Benchmark for RbCeSe2 (R-3m)

Lattice constant c: calculated: PBEsol 23.56 Å | experiment: 23.656 Å (153 K, diffraction); 23.786 Å (alpha-NaFeO2 type delafossite, 300 K, synchrotron x-ray and neutron powder co-refinement)
Lattice constant a: calculated: PBEsol 4.328 Å | experiment: 4.387 Å (153 K, diffraction); 4.395 Å (alpha-NaFeO2 type delafossite, 300 K, synchrotron x-ray and neutron powder co-refinement)
Volume: calculated: r²SCAN+rVV10 32.91 Å³/atom; MS1 33.97 Å³/atom; CHGNet 0.3.0 (machine-learned potential) 33.5 Å³/atom; r2SCAN 33.49 Å³/atom; PBEsol 31.84 Å³/atom | experiment: 32.86 Å³/atom (153 K, diffraction)